Calculated properties

Crystal	Symmetry	System	Theory	Result	expt.
Mg5PtV12O36	P-1	-	r2SCAN	shear modulus 36 GPa; Young's modulus 90 GPa	-
tetragonal Ag8As	I4/mmm	-	r2SCAN	density 9.91 g/cm³; energy above competing phases 47 meV/atom; cohesive energy 2.82 eV/atom; states at Fermi level 0.28 per eV per atom	-
tetragonal Sr19In13	P4/m	-	r2SCAN	shear modulus 10 GPa; Young's modulus 26 GPa	-
Ca2Gd4Al7Si3O23N	C2	-	PBEsol ΔSCF, scaled to measurement	energy of Ce³⁺'s lowest 4f-5d absorption 2.21 eV; energy of Ce³⁺'s 5d-4f emission 1.92 eV	-
HfZr3SnB2N2	P63mc	-	PBEsol	formation energy -1.34 eV per atom	-
hexagonal BeO	P63mc	-	r2SCAN	density 3.02 g/cm³; energy above competing phases -2956 meV/atom; cohesive energy 6.27 eV/atom	BeO (hexagonal, P63mc): cohesive energy 6.07 eV per atom (atomization enthalpy at 298 K, thermochemical cycle); BeO (wurtzite, P63mc): density 3.01 g/cm³ (X-ray density)
epsilon-Cu3Sn	Pmmn	-	r2SCAN	density 9.16 g/cm³; energy above competing phases 32 meV/atom; cohesive energy 3.70 eV/atom; states at Fermi level 0.26 per eV per atom	density 8.9 g/cm³ (orthorhombic Cu3Ti type)
SrBiCuS3	Cmcm	(023) surface	r2SCAN	surface energy 0.45 J/m²	-